CoGe2 [Cmce] (compare: mixture) was studied in PBEsol, where its volume in PBEsol equals 14.01 Å³ per atom and its formation energy in PBEsol equals -0.236 eV per atom.

Ba2LaO6Ru(100) surface [#12] was studied in r2SCAN, where its surface energy equals 0.94 J/m2.

Within r2SCANh, Ag4BiIn3(SeO4)8 [C2/m] is found to have a theoretical band gap of 2.81 eV.

Within r2SCAN, a neutral vacancy on the O sublattice in Cu2IrO5 [#15] (in the oxygen-rich limit) is found to have a formation energy of 1.86 eV.

Within the study of a defect in HSE06 (with r2SCAN's lattice and size correction), As on Ge's site in Bi2Ge3O9 [P63/m] is found to have a defect's donor level by HSE06, below the conduction-band bottom of 1.92 eV, a defect's acceptor level by HSE06, above the valence-band top of 2.71 eV and a defect's deepest level by HSE06, from the nearer band edge of 1.92 eV.

Within r2SCAN, HfN2Zr [#166] (species: N2) is found to have an energy to give off N2 of 7.51 eV per molecule and a mass that the first step gives off as N2 of 3.9 %.

Within r2SCAN, Au4Ca3(01-12) surface [#148] is found to have a surface energy of 0.77 J/m2.

The (112) surface of Sr3SiO5 (tristrontium silicate) [#140] was studied in RPBE (remark: on (112), C next to Sr, H to O and Sr), where its barrier to splitting gaseous CH4 in RPBE equals 0.509 eV and its transition-state energy for splitting CH4 in RPBE equals 0.51 eV.

Within r2SCAN+U, FeO [C2/c] is found to have a density of 5.79 g/cm³ and an energy above competing phases of 10 meV/atom. Measurements on FeO (rock-salt, Fm-3m) find a density of 5.87 g/cm³ (298 K, wuestite Fe_xO, nominally FeO, X-ray density).

Ca3Ge2MgO8 [#14] was studied in a search for hops corrected in HSE06 (with a learned potential, which alone relaxed some or all structures), where its migration barrier for interstitial Cu along the easiest path, by HSE06 equals 0.349 eV.

Within r2SCAN+rVV10, Ba5Bi2O2 [#123] is found to have a shear modulus of 17 GPa and a Young's modulus of 46 GPa.

Within r2SCAN, Ag3Zr2F14 [P-1] is found to have a formation energy of -2.73 eV/atom.

K2Pt3Te4(001) surface [#69] was studied in RPBE (remark: relaxed again to a c axis 12% longer than its try's), where its adsorption energy of OOH by RPBE equals 4.19 eV.

Within r2SCAN, Cu2Ga3K [#63] is found to have a bulk modulus of 66 GPa.

Within r2SCAN, perovskite-type BRh3Tm(211) surface is found to have a work function of 4.13 eV.

Within r2SCAN, D8m pentavanadium trisilicide is found to have a bulk modulus of 203 GPa.

HfIrV(100) surface [#63] was studied in r2SCAN, where its surface energy equals 2.89 J/m2.

A neutral Ga vacancy in defect chalcopyrite HgGa2Se4 [I-4] (Ga-rich) was studied in r2SCAN, where its formation energy equals 3.58 eV.

The (100) surface of Bi2(SeO3)3 (bismuth selenite) [#14] was studied in r2SCAN, where its surface energy equals 0.21 J/m2.

Bi2O2Te (bismuth oxytelluride) [#139] was studied in r2SCAN+rVV10, where its density equals 9.54 g/cm³, its energy above competing phases equals -30 meV/atom and its cohesive energy equals 3.64 eV/atom.

Within r2SCAN, Cd2RhY(010) surface [#63] is found to have a surface energy of 1.03 J/m2.

MgNb2O6 (magnesium niobate) [#60] was studied in PBE0, where its band gap by PBE0 equals 5.96 eV. When it is measured, the optical gap is 4.2 eV (single crystal, 15 K, optical absorption edge).

A vacancy on the O sublattice in thoreaulite (O6SnTa2) was studied in the study of a defect (r2SCAN, against HSE06's band edges), where its mid-gap formation energy of an O vacancy at the oxygen-poor limit equals 1.89 eV.

Within r2SCAN, dilute-limit Ta incorporation in CGaZr2 MAX phase is found to have a heat of solution of Ta of -0.65 eV, a heat of solution of Ta at saturation of -0.15 eV and a change of volume by one atom of Ta of -5.6 Å³.